First-principles data

Cs3RbNa2Sb2 in P3m1
functional: DFT-r2SCAN
electron effective mass m*: 0.18 m_0

rhombohedral Cs2Rb2CdP2 (cesium rubidium cadmium phosphide) in R-3m, #166
functional: PBEsol+D3(BJ)
calculated VBM–CBM gap: 0.61 eV

rhombohedral Ba2ScBiO6 (barium scandium bismuth oxide) in R-3, #148
functional: WC
remark: doubtful: it includes the strain energy of another functional's geometry
formation energy: -2.52 eV/atom

orthorhombic BiSbS2F2 in Pmn21, #31
functional: HSE06+D3(BJ)
remark: without LO-TO splitting
highest-frequency Γ mode without LO–TO splitting: 364 cm^-1

cubic Ba2HgGe (barium mercury germanide) in Fm-3m, #225, lattice parameters set to Sr2HgGe values
functional: DFT-r2SCAN
remark: without LO-TO splitting
highest-frequency Γ mode without LO–TO splitting: 125 cm^-1

tetragonal NaCs2SbSe4 in I-42m, #121
functional: DFT-PBEsol
electron effective mass m*: 0.73 m_0

NaHF in C2/m
functional: DFT-r2SCAN
cell volume per atom: 12.4 Å^3/atom

trigonal rubidium tellurite (Rb2TeO3) in P321, #150, (0001)-plane biaxial strain: -0.75%
functional: HISS
calculated min. direct gap: 5.503 eV
elastic strain energy: 0.467 meV per atom
average in-plane stress (tensile positive): -0.441 GPa

HfTiGe2O8 in I-4
functional: DFT-HSE06
calculated VBM–CBM gap: 4.32 eV

tetragonal intermetallic Ti2Ag in I4/mmm, #139
functional: AM05
density of states within about 0.2 eV of the Fermi energy: 0.739 states/eV per atom
mean Fermi speed: 3.254 10⁵ m/s

tetragonal intermetallic Ta4Au in I4/m, #87, (110)-plane biaxial strain: +1%
functional: DFT-PBEsol
remark: without LO-TO splitting
highest-frequency Γ mode without LO–TO splitting: 182 cm^-1

Sc2MnFeAu8 in I4/mmm
functional: PBEsol+DMFT
largest long-lived d-shell local moment in the paramagnetic state: 3.876 μB
maximum instantaneous local moment of a d shell: 3.966 μB

theta-aluminum oxide in C2/m, #12, (001)-plane biaxial strain: +2%
functional: DFT-r2SCAN
ε(0): 8.7
expt.: unstrained Al2O3 (phase not stated): static permittivity 10 (ceramic, 298 K)

hcp titanium, -0.5% uniaxial deformation along [11-20]
functional: TM
density of states within about 0.2 eV of the Fermi energy: 1.030 states/eV per atom
mean Fermi speed: 2.869 10⁵ m/s
elastic strain energy: 0.481 meV per atom
stress along the uniaxial loading direction (positive for tension): -0.830 GPa

gamma-titanium aluminide, ε = -3% along [001], all other strain components zero
functional: PET-MAD-S 1.6 (machine-learned potential)
remark: without LO-TO splitting
highest-frequency Γ mode without LO–TO splitting: 353 cm^-1

CsIrSe2 in P63/mmc
functional: DFT (LDA)
electron effective mass m*: 0.30 m_0

cubic Rb4HI3 in Pm-3m, #221
functional: mTASK
remark: doubtful
reciprocal of the direction-averaged inverse hole effective mass: 7.895 m_0

cubic intermetallic ScNi4Cu in F-43m, #216, external pressure of 2 GPa
functional: MACE-MPA-0 (machine-learned potential)
lowest ω_opt(Γ) (< 0 if imaginary): 106.6 cm^-1

Hf2CB in I41/amd
functional: DFT (LDA)
cell volume per atom: 12.7 Å^3/atom

trigonal AgAs (silver arsenide) in P-3m1, #164
functional: rMS-RPBEl
density of states within about 0.2 eV of the Fermi energy: 0.407 states/eV per atom
mean Fermi speed: 7.219 10⁵ m/s

tetragonal B2NP in I-42d, #122
functional: DFT-PBEsol
reciprocal of the direction-averaged inverse hole effective mass: 0.791 m_0
Hill shear modulus: 224.9 GPa
E_VRH: 515.5 GPa
single-crystal elastic constant C11: 494.0 GPa
single-crystal elastic constant C12: 116.5 GPa

trigonal ZnBeSeTe in P3m1, #156, external pressure of 0.5 GPa
functional: DD-RSH-CAM
calculated VBM–CBM gap: 2.64 eV

cotunnite-type lead(II) bromide in Pnma, #62
functional: PET-OMAD-S (machine-learned potential)
cell volume per atom: 30.0 Å^3/atom
expt.: volume 30.34 Å³/atom (diffraction)

tetragonal SrLiNaSiO4 in I-4, #82
functional: DFT-PBEsol
aggregate compressional wave velocity V_P: 6.352 km s⁻¹
transverse acoustic velocity v_T in polycrystalline form: 3.515 km s⁻¹
elastic-constant Debye temperature T_D: 511.3 K

orthorhombic TaMoSi (tantalum molybdenum silicide) in Ima2, #46
functional: PET-MAD-S 1.6 (machine-learned potential)
remark: without LO-TO splitting
highest-frequency Γ mode without LO–TO splitting: 433 cm^-1

orthorhombic GaAl3N2Bi2 in Cmm2, #35
functional: HISS
lowest ω_opt(Γ) (< 0 if imaginary): -79.59 cm^-1

rhombohedral intermetallic Ca2LaAl9 in R-3m, #166
functional: DFT-r2SCAN
300 K lattice-scattering resistivity in the basal plane: 30.91 micro-ohm cm
phonon resistivity ρ_ph parallel to c at T = 300 K: 38.26 micro-ohm cm
total EPC strength λ: 0.507
mean free path of electrons at 300 K: 6.185 nm

cubic intermetallic LiTaOsPb in F-43m, #216
functional: DFT (LDA)
electron effective mass m*: 0.46 m_0

orthorhombic SnZnPAs in I212121, #24
functional: rev-vdW-DF2
remark: doubtful: it includes the strain energy of another functional's geometry
formation energy: -0.16 eV/atom

B4P3Sb in Amm2, -0.75% uniaxial strain along [001]
functional: DFT-PBEsol
remark: without LO-TO splitting
highest-frequency Γ mode without LO–TO splitting: 789 cm^-1

orthorhombic intermetallic NbW in Cmm2, #35
functional: DFT-r2SCAN
total EPC strength λ: 0.396
mean free path of electrons at 300 K: 10.31 nm

tetragonal intermetallic HfPd2 in I4/mmm, #139
functional: DFT-PBEsol
density of states within about 0.2 eV of the Fermi energy: 0.607 states/eV per atom
mean Fermi speed: 4.297 10⁵ m/s
direction-averaged Drude plasma frequency: 4.902 eV
ω_p (basal plane): 5.374 eV
ω_p ∥ c: 3.788 eV
direction-averaged ρλ: 10.71 10⁻¹⁶ Ω m²